Calculated properties

Task: estimate the G0W0 from r2SCAN result for Cs2HfCl6 (Fm-3m) (start: r²SCAN).
Answer: lowest direct r2SCAN+G0W0 bandgap 7.17 eV and direct QP gap minus fundamental QP gap (G_0W_0 from r2SCAN) 0.00 eV
When it is measured, the optical gap is 5.6 eV (powder, photoluminescence excitation maximum of the intrinsic 375 nm emission).

Q: What does G0W0 from r2SCAN give for BaHfN2 (P4/nmm) (start: r²SCAN)?
A: The lowest direct r2SCAN+G0W0 bandgap is 2.64 eV.
Measurements on BaHfN2 (P4/nmm) find a smallest direct gap of 2.18 eV (298 K, diffuse reflectance).

Q: What does G0W0 from r2SCAN give for TbH2Br (R-3m) (remark: 4f levels left out)?
A: The lowest direct r2SCAN+G0W0 bandgap is 3.57 eV and the direct QP gap minus fundamental QP gap (G_0W_0 from r2SCAN) is 0.28 eV.

Task: estimate the G0W0 from r2SCAN result for Sr₂SbBr (R3̄m, rhombohedral).
Answer: lowest direct r2SCAN+G0W0 bandgap 2.02 eV and direct QP gap minus fundamental QP gap (G_0W_0 from r2SCAN) 0.00 eV